Q: What does r²SCAN+rVV10 give for BBeCsN₂ (No. 26)?
A: The atomic volume is 14.5 Å3/atom.

Task: estimate the DFT (r2SCAN) result for S₂TlTm (No. 166) (remark: 4f moments left out).
Answer: total magnetic moment per atom 0.00 μB per atom

Measurements on As2CoU (P4/nmm) find a saturation moment per atom of 0.45 μB.
Q: What does DFT (r2SCAN) give for As₂CoU (No. 129) (remark: the magnetic order is undecided)?
A: The total magnetic moment per atom is 0.14 μB per atom.

Task: estimate the r²SCAN, with faces that a learned potential relaxed and DFT didn't result for CuF₆LiTi (No. 149).
Answer: nanoparticle formation energy ΔEf at a size of 5 nm, using slab models relaxed only with a machine-learned interatomic potential -2.995 eV per atom

Q: What does VASP (PBEsol) give for Si with 1×10¹³ cm⁻³ Ga at +0.45% strain?
A: The dopant binding energy EB is 41.0 meV and the T_freeze-out is 48.0 K.

Task: estimate the DFT (r2SCAN) result for CsGaH₂ (No. 62).
Answer: total magnetic moment per atom 0.00 μB per atom

Task: estimate the hybrid DFT (HSE06) result for BaBiIO₂ (No. 63).
Answer: theoretical bandgap 4.00 eV

Task: estimate the DFT (r2SCAN) result for Ge4TeS3 (R3).
Answer: total magnetic moment per atom 0.00 μB per atom